DFT results

| Formula | Space group | System | Method | Remark | Result | expt. |
|---|---|---|---|---|---|---|
| orthorhombic Cd3SnS3Te | No. 38 | - | DFT-LDA | doubtful: it includes the strain energy of another functional's geometry | formation energy -0.43 eV per atom | - |
| monoclinic KSb | No. 14 | - | r2SCAN meta-GGA | - | volume 38.7 Å³ per atom | volume = 37.39 Å³/atom (diffraction) |
| monoclinic K4Te3Se | No. 6 | - | TASK | - | hole mass (harmonic mean over directions) 0.719 m_e; median energy of the optical transitions 5.829 eV | - |
| NiPdAu7 | P-31m | - | MS1 | - | density of states within about 0.4 eV of the Fermi level 0.566 states/eV per atom | - |
| Pt2VS6 | C2/m | - | DFT-LDA | - | density of states within about 0.2 eV of the Fermi level 0.477 states/eV per atom; spin polarisation near the Fermi level 93.82 %; largest spin moment on one atom 1.069 μB | - |
| coesite (SiO2) | - | -0.8% [001] uniaxial strain | MGGAC | doubtful: a label or description may not fit the structure that was computed | computed smallest direct gap 7.175 eV | unstrained SiO2 (P42/mnm): optical gap = 8.75 eV (single crystal, 290 K, optical absorption threshold) |
| TaReS2Se2 | - | sheet | MVS | - | computed band gap 1.25 eV | - |
| TlOBr | Pmmn | - | evGW@r2SCAN | - | computed smallest direct gap 2.055 eV | - |
| rhombohedral Zn2In3AlO8 | No. 166 | - | revTPSS | doubtful | hole mass (harmonic mean over directions) 1.393 m_e | - |
| hexagonal YB2 | No. 191 | keeping the NpB2 lattice | DFT (PBEsol) | - | bulk modulus 243 GPa | - |
| cubic LiYbRhSb | No. 216 | - | SevenNet-0 (machine-learned potential) | - | longitudinal speed of sound in a polycrystal 3.692 km/s; transverse speed of sound in a polycrystal 1.799 km/s; elastic Debye temperature 229.1 K | - |
| tetragonal BaCu2P2 | No. 129 | - | PET-OMat-S (machine-learned potential) | - | shear modulus (Hill average) 39.23 GPa; Young's modulus (Hill average) 99.92 GPa; elastic constant C11 118.3 GPa; elastic constant C12 64.26 GPa; elastic constant C13 52.40 GPa; elastic constant C33 94.87 GPa | - |